First-principles data

MgZnO2 (P-6m2), -2% biaxial strain in the (0001) plane
functional: GGA-PBEsol
lattice constant a: 3.406 Å
lattice constant c: 4.363 Å
density: 4.611 g/cm³
mean distance to the nearest neighbour: 1.966 Å
shortest distance from O to its first shell of neighbours: 1.966 Å
longest distance from O to its first shell of neighbours: 2.182 Å

cubic double perovskite barium zinc tungstate, at 2 GPa
functional: GGA-PBEsol
lattice constant a: 8.053 Å
density: 7.882 g/cm³
mean distance to the nearest neighbour: 2.128 Å
shortest distance from W to its first shell of neighbours: 1.926 Å
longest distance from W to its first shell of neighbours: 1.926 Å
change in volume: -1.321 %
measured: Ba2ZnWO6 (Fm-3m) at ambient pressure: a = 8.116 Å

alpha-calcium, +1% biaxial strain in the (111) plane
functional: GGA-PBEsol
lattice constant a: 5.482 Å
density: 1.616 g/cm³
mean distance to the nearest neighbour: 3.856 Å
shortest distance from Ca to its first shell of neighbours: 3.856 Å
longest distance from Ca to its first shell of neighbours: 3.896 Å
strain normal to the (111) plane: -0.566 %
measured: unstrained Ca (Fm-3m): a = 5.58 Å; unstrained Ca (α, Fm-3m): density 1.55 g/cm³ (300 K)

ScGaAl2N4 (P-42m)
functional: GGA-PBEsol
lattice constant a: 4.510 Å
lattice constant c: 4.564 Å
density: 4.018 g/cm³
mean distance to the nearest neighbour: 1.938 Å
shortest distance from Al to its first shell of neighbours: 1.913 Å
longest distance from Al to its first shell of neighbours: 1.913 Å

MgO (Fm-3m)
functional: GGA-PBEsol
lattice constant a: 4.216 Å
density: 3.571 g/cm³
mean distance to the nearest neighbour: 2.108 Å
shortest distance from Mg to its first shell of neighbours: 2.108 Å
longest distance from Mg to its first shell of neighbours: 2.108 Å
measured: a = 4.21 Å (face-centered cubic, single crystal), density 3.58 g/cm³ (Irtran 5)

CdO (Fm-3m)
functional: GGA-PBEsol
lattice constant a: 4.703 Å
density: 8.201 g/cm³
mean distance to the nearest neighbour: 2.351 Å
measured: a = 4.71 Å (NaCl type), density 8150 kg/m³ (cubic, 298 K)

sulvanite Cu3NbS4 (P-43m)
functional: GGA-PBEsol
lattice constant a: 5.424 Å
density: 4.284 g/cm³
mean distance to the nearest neighbour: 2.316 Å
measured: a = 5.501 Å (powder XRD)

rock-salt AgCl (Fm-3m)
functional: GGA-PBEsol
lattice constant a: 5.444 Å
density: 5.899 g/cm³
mean distance to the nearest neighbour: 2.722 Å
mean distance from Ag to its 6 nearest neighbours: 2.722 Å
measured: a = 5.556 Å (rock salt), density 5.5 g/cm³ (cerargyrite, specific gravity, rounded)

InGaPAs (P3m1)
functional: GGA-PBEsol
lattice constant a: 4.068 Å
lattice constant c: 6.705 Å
density: 5.019 g/cm³
mean distance to the nearest neighbour: 2.431 Å

AlB2-type zirconium diboride
functional: GGA-PBEsol
lattice constant a: 3.155 Å
lattice constant c: 3.506 Å
density: 6.199 g/cm³
mean distance to the nearest neighbour: 2.057 Å
shortest distance from B to its first shell of neighbours: 1.822 Å
longest distance from B to its first shell of neighbours: 1.822 Å
measured: a = 3.169, c = 3.53 Å, density 6.08 g/cm³

AlB2-type yttrium diboride (P6/mmm), +1% uniaxial strain along [11-20]
functional: GGA-PBEsol
lattice constant a: 3.280 Å
lattice constant c: 3.815 Å
density: 5.137 g/cm³
mean distance to the nearest neighbour: 2.150 Å
shortest distance from B to its first shell of neighbours: 1.882 Å
longest distance from B to its first shell of neighbours: 1.907 Å
measured: unstrained YB2 (AlB2 type, P6/mmm): a = 3.3 Å, density 5.05 g/cm³ (calculated from the unit cell)

ScAlN2 (P4/mmm), +2.4% uniaxial strain along [110]
functional: GGA-PBEsol
lattice constant a: 3.063 Å
lattice constant c: 4.285 Å
density: 4.129 g/cm³
mean distance to the nearest neighbour: 2.135 Å
shortest distance from Al to its first shell of neighbours: 2.135 Å
longest distance from Al to its first shell of neighbours: 2.197 Å

HfMoN (P3m1)
functional: GGA-PBEsol
lattice constant a: 3.128 Å
lattice constant c: 4.763 Å
density: 11.87 g/cm³
mean distance to the nearest neighbour: 2.144 Å

L21 ZrNi2Ga
functional: GGA-PBEsol
lattice constant a: 6.033 Å
density: 8.419 g/cm³
mean distance to the nearest neighbour: 2.612 Å
measured: a = 6.098 Å (cubic L2_1 Heusler, powder X-ray diffraction)

rock-salt sodium bromide (Fm-3m), +1% biaxial strain in the (111) plane
functional: r²SCAN
lattice constant a: 5.956 Å
density: 3.236 g/cm³
mean distance to the nearest neighbour: 2.978 Å
shortest distance from Na to its first shell of neighbours: 2.978 Å
longest distance from Na to its first shell of neighbours: 2.978 Å
strain normal to the (111) plane: -0.813 %
measured: unstrained NaBr (NaCl type, Fm-3m): density 3.21 g/cm³; unstrained NaBr (rock-salt (B1), Fm-3m): a = 5.96 Å (298 K)

boron nitride (P-6m2), at 6 GPa
functional: rev-vdW-DF2
lattice constant a: 2.500 Å
lattice constant c: 5.904 Å
density: 2.579 g/cm³
mean distance to the nearest neighbour: 1.443 Å
shortest distance from N to its first shell of neighbours: 1.443 Å
longest distance from N to its first shell of neighbours: 1.443 Å
measured: BN (zincblende, F-43m) at ambient pressure: density 3.45 g/cm³ (experimental, not X-ray); BN (α-BN, graphite type, P-6m2) at ambient pressure: a = 2.504, c = 6.674 Å